Simulation summary

| formula | symmetry | case | theory | volume per atom [Å³/atom] | measured |
|---|---|---|---|---|---|
| SnGeSi4N8 | Pm | +3% uniaxial strain along [001] | GFN1-xTB (tight binding) | 11.9 | - |
| Dy3NiAlS7 | P63 | - | PBE | 20.2 | - |
| Ga3InTeSe3 | P3m1 | at 1.5 GPa | LDA | 24.7 | - |
| AlGa2P3 | I-4m2 | +1% uniaxial strain along [100] | GFN1-xTB (tight binding) | 22.2 | - |
| RuSrO3 | Cmcm | - | r2SCAN | 12.0 | RuSrO3 (Pnma): volume = 12.08 Å³/atom (diffraction) |
| GeSi3O8 | Fmm2 | - | PBEsol | 18.5 | - |
| β-Sn | - | at 3 GPa | PBEsol | 25.5 | Sn (I41/amd) at ambient pressure: volume = 27.06 Å³/atom (298 K, diffraction) |
| TiSnS4 | P-3m1 | - | LDA | 19.6 | - |